{"compound": "K2CaTiS4", "space_group": "P2/m", "method": "DFT-PBEsol", "frequency of the lowest Γ-point optical mode (negative values denote imaginary frequencies) [1/cm]": -139.8}
{"compound": "baddeleyite-type NbNO", "method": "mBJ", "calculated direct band gap [eV]": 2.445, "expt.": "NbNO (P21/c): band gap = 2.1 eV (film)"}
{"compound": "PbCdSTe", "space_group": "R3m", "method": "DFT-HSE06", "average volume per atom [Å³ per atom]": 34}
{"compound": "LiC2O2", "space_group": "C2/m", "system": "(010) biaxial strain, ε = +1%", "method": "HISS", "average volume per atom [Å³ per atom]": 11}
{"compound": "BeZnGe2Sb3P", "space_group": "P1", "system": "with the lattice vectors of BeZnSi2Sb3P", "method": "DFT-HSE06", "calculated direct band gap [eV]": 1.000}
{"compound": "Sc5AgSe8", "space_group": "F-43m", "method": "DFT-PBEsol", "Poisson's ratio νH in the Hill approximation": 0.389, "longitudinal acoustic velocity (polycrystalline average) [km s⁻¹]": 4.318, "polycrystalline shear wave velocity [km s⁻¹]": 1.838, "elastic Debye temperature θD [K]": 212.9}
{"compound": "LiCrSe2", "space_group": "R3m", "method": "DFT-HSE06", "remark": "without LO-TO splitting", "highest Γ-point phonon frequency [1/cm]": 406}
{"compound": "Pt2S3Te", "space_group": "P3m1", "method": "rVV10", "frequency of the lowest Γ-point optical mode (negative values denote imaginary frequencies) [1/cm]": 34.71}
{"compound": "Sn3S2Se4", "space_group": "P-3m1", "system": "(0001) biaxial strain, ε = +1.5%", "method": "HSE06+D3", "calculated energy gap [eV]": 1.6}
{"compound": "TlSnI3", "space_group": "R-3", "method": "DFT-HSE06", "calculated direct band gap [eV]": 2.597}
{"compound": "Hf4SnPbAs6", "space_group": "I-42m", "system": "+0.8% biaxial strain in the (100) plane", "method": "DFT-PBEsol", "lattice constant c [angstrom]": 16.50, "ρ_calc [g cm⁻³]": 10.19, "average nearest-neighbor distance [angstrom]": 2.758, "min. Sn–1NN distance [angstrom]": 2.697, "distance from tin to the furthest atom in its first coordination sphere [angstrom]": 3.006, "strain along the (100) plane normal [%]": -0.268}
{"compound": "LaPtNiSi", "space_group": "R3m", "method": "DFT-PBEsol", "electron-phonon resistivity at 300 K [uOhm cm]": 17}
{"compound": "RbCrS2", "space_group": "R3m", "method": "PBEsol+DMFT", "maximum PM-phase persistent d-shell moment [μ_B]": 3.152, "largest instantaneous d-electron local moment [μ_B]": 3.351}
{"compound": "CaRh4P3", "space_group": "P4/mmm", "method": "r2SCAN+SOC", "average DOS within approximately ±0.2 eV of the Fermi level [states/eV per atom]": 0.345}
{"compound": "Au2Mg3", "space_group": "R-3m", "method": "MS0", "average volume per atom [Å³ per atom]": 19}
{"compound": "C4F12P2", "space_group": "P-1", "system": "at a pressure of 0.5 GPa", "method": "PET-MAD-S 1.6+D3(BJ) (machine-learned potential)", "average volume per atom [Å³ per atom]": 13}
{"compound": "N2SeS2O2", "space_group": "C2/c", "method": "PET-OMat-S+D3(BJ) (machine-learned potential)", "average volume per atom [Å³ per atom]": 17}
{"compound": "Y3Ru2Ni", "space_group": "P4/mmm", "system": "(110) biaxial strain, ε = -1%", "method": "DFT-HSE06", "remark": "doubtful", "average DOS within approximately ±0.2 eV of the Fermi level [states/eV per atom]": 0.338}
{"compound": "sodium yttrium sulfide", "space_group": "I41/amd", "method": "DFT-r2SCAN", "remark": "without LO-TO splitting", "highest Γ-point phonon frequency [1/cm]": 259, "expt.": "NaYS2 (R-3m): highest zone-centre phonon = 279 cm⁻¹ (powder, Raman)"}
{"compound": "CoMn7", "space_group": "Fm-3m", "system": "with the lattice vectors of CoNi7", "method": "PBEsol+DMFT", "maximum PM-phase persistent d-shell moment [μ_B]": 0.691, "largest instantaneous d-electron local moment [μ_B]": 2.132, "quasi-particle mass in units of the bare band mass": 1.810}
{"compound": "RbKHgTe", "space_group": "F-43m", "method": "DFT-PBEsol", "E_form [eV per atom]": -0.7}
{"compound": "GeSn8C", "space_group": "R3m", "method": "GFN1-xTB (tight binding)", "remark": "without LO-TO splitting", "highest Γ-point phonon frequency [1/cm]": 534}
{"compound": "WV3Si3Ge", "space_group": "Pm", "method": "HISS", "average DOS within approximately ±0.2 eV of the Fermi level [states/eV per atom]": 0.426}
{"compound": "Sr2AgAu3Al6", "space_group": "P-6m2", "method": "DFT-HSE06", "E_form [eV per atom]": -0.5}
{"compound": "Zn3Ga", "space_group": "P-1", "method": "DFT-HSE06", "average DOS within approximately ±0.4 eV of the Fermi level [states/eV per atom]": 0.236}
{"compound": "CaTiF6", "space_group": "Fm-3m", "method": "r2SCAN+rVV10+SOC", "average volume per atom [Å³ per atom]": 17, "expt.": "CaTiF6 (R-3m): volume = 16.99 Å³/atom (diffraction)"}
{"compound": "SrLaPt2Ga2", "space_group": "P-3m1", "method": "DFT-HSE06", "E_form [eV per atom]": -1.0}
{"compound": "Mg2CoSn", "space_group": "P63/mmc", "system": "[11-20] axis strained by +2%, remaining dimensions unchanged", "method": "SevenNet-0 (machine-learned potential)", "frequency of the lowest Γ-point optical mode (negative values denote imaginary frequencies) [1/cm]": 78.15}
{"compound": "Ti3Ag4", "space_group": "I4/mmm", "method": "PBEsol+SOC", "calculated energy gap [eV]": 0.0}
{"compound": "Ta6CSb", "space_group": "R-3", "method": "TM", "E_form [eV per atom]": -0.2}
{"compound": "HfSi4C3Ge2", "space_group": "Cm", "method": "DFT-r2SCAN", "frequency of the lowest Γ-point optical mode (negative values denote imaginary frequencies) [1/cm]": 62.57}
{"compound": "MgInZr8Cu2", "space_group": "I4/mmm", "method": "DFT-HSE06", "remark": "without LO-TO splitting", "highest Γ-point phonon frequency [1/cm]": 258}